DFT results

When GaAlN2 (gallium aluminum nitride) (space group P3m1) (+3% equibiaxial strain in (0001), other strain components zero) is calculated with HSE06@PBE, the calculated minimum direct band gap is 3.677 eV.
We ran HSE06@PBE on α-BeO and found that its calculated minimum direct band gap is 9.507 eV. Measurements on it find a band gap of 10.59 eV (ground-state structure, not zinc-blende; at Γ).
When rock-salt BaS (space group Fm-3m) ((110) plane strained biaxially by -2.4%) is calculated with HSE06, the calculated minimum direct band gap is 3.108 eV. Measurements on unstrained BaS (NaCl type, Fm-3m) find a smallest direct gap of 3.94 eV (single crystal, 2 K, direct gap at X point).
When NaCl (sodium chloride) (in the unit cell of NaBr) is calculated with PBEsol, the calculated minimum direct band gap is 4.463 eV. Experimentally, unstrained NaCl (NaCl structure, Fm-3m) has a band gap of 8.5 eV (approximate value).
When B1 KI (in the unit cell of RbI) is calculated with PBE0@PBE, the calculated minimum direct band gap is 5.424 eV. Measurements on unstrained KI (rocksalt, Fm-3m) find a band gap of 6.0 eV.
When SrAlSiH (space group P3m1) ((0001) plane strained biaxially by -1.5%) is calculated with PBE0@PBE, the calculated minimum direct band gap is 2.479 eV.
We ran HSE06@PBE on MgZnO2 (magnesium zinc oxide) (space group P3m1) (+3% [0001] uniaxial strain) and found that its calculated minimum direct band gap is 3.497 eV. In experiments on MgZnO2 (alloy, P63mc), the band gap is 4.5 eV (film).
We ran r2SCAN on SrF2 (strontium fluoride) (space group Fm-3m) (in the unit cell of BaF2) and found that its calculated minimum direct band gap is 6.677 eV.
We ran HSE06 on VFeSb (space group F-43m) (at 2 GPa) and found that its calculated minimum direct band gap is 2.137 eV.
When rock-salt CaO (space group Fm-3m) (at 5 GPa) is calculated with r2SCAN, the calculated minimum direct band gap is 4.570 eV. When CaO (Fm-3m) at ambient pressure is measured, the smallest direct gap is 7.08 eV (assigned to Γ though others put the least direct gap at X, at an unstated temperature).
When famatinite-type InGa3P4 is calculated with PBEsol, the calculated minimum direct band gap is 1.329 eV.
When wurtzite CdSe (space group P63mc) is calculated with B3LYP, the calculated minimum direct band gap is 1.864 eV. Experimentally, it has a band gap of 1.74 eV (hexagonal).